Simulation summary

Q: What does r²SCAN give for La3Ni4P4O2 (I4/mmm, tetragonal)?
A: The average volume per atom is 16 Å³ per atom.

Task: estimate the HSE06 result for SrCaSe2 (I4_1/amd, tetragonal).
Answer: average volume per atom 29 Å³ per atom

Task: estimate the r²SCAN result for Cs2ZnF4 (I4/mmm).
Answer: average volume per atom 19 Å³ per atom

Task: estimate the r2SCAN+D4 result for PNH3Br3 (P-1, triclinic).
Answer: average volume per atom 20 Å³ per atom

Task: estimate the r²SCAN result for Ba3SrI8 (I4/mmm, tetragonal).
Answer: average volume per atom 47 Å³ per atom

Q: What does r²SCAN give for K2LiCuH6 (Fm-3m, cubic)?
A: The average volume per atom is 11 Å³ per atom.

Task: estimate the r²SCAN result for Y4Th2HfO12 (P-1, triclinic).
Answer: average volume per atom 14 Å³ per atom

Task: estimate the HSE06 result for Li3N (P6/mmm).
Answer: average volume per atom 11 Å³ per atom
When it is measured, the volume is 11.36 Å³/atom (diffraction).